Calculated properties

Mo27Si36C (Imm2), no spin by DFT-r2SCAN -> atomic volume 13.6 Å3/atom
indium gallium zinc oxide (R3m, no. 160) by DFT-r2SCAN -> single-particle level of the hole polaron measured from the VBM 0.98 eV, E$_{ST}$ (hole) 0.25 eV, O-centered hole polaron level depth 0.00 eV
ordered MgSe$_{0.75}$S$_{0.25}$ (R3m, no. 160), neutral point defect Vac$_{Mg}$ by r2SCAN+rVV10 -> vacancy-induced Δμ$_{tot}$ 0.00 Bohr magnetons
PaZr$_{2}$ (Cmcm, no. 63), (011) face by r2SCAN+rVV10 -> surface energy per unit area 2.04 J/m^2
Er2O2Se (P-3m1) by DFT-r2SCAN (remark: 4f moments left out) -> net magnetic moment μ 0.00 Bohr magnetons per atom
Ruddlesden-Popper SrLa2Al2O7 (I4/mmm) by DFT-r2SCAN -> net magnetic moment μ 0.00 Bohr magnetons per atom
D019 WIr$_{3}$ (P6$_{3}$/mmc, no. 194) by DFT-PBEsol -> bulk modulus B 388 GPa
DyCu4Hg(1 1 0) (F-43m, #216) by DFT-r2SCAN -> surface energy per unit area 1.57 J/m^2
tsumoite (bismuth monotelluride) by r2SCAN+rVV10 -> ΔH$_{f}$ -0.23 eV atom⁻¹; vs measured: formation enthalpy = -34 kJ/mol, or -0.1762 eV/atom (298 K, EMF of concentration cells)
Dy3TaO7 (C2221) by DFT-HSE06 (remark: 4f levels left out) -> calculated minimum direct band gap 5.36 eV, calculated band gap including spin-orbit coupling 5.02 eV
L12 Pt$_{3}$Zn by DFT-r2SCAN -> G-modulus 73 GPa, Young's modulus E 198 GPa
CeIrGe (Pnma), (101) surface by DFT-r2SCAN (remark: on (101), O next to Ce, H to Ce and Ir) -> r²SCAN barrier height ΔE‡ for dissociating adsorbed H$_{2}$O 0.08 eV, r²SCAN co-adsorption energy of adjacent H$_{2}$O fragments -1.84 eV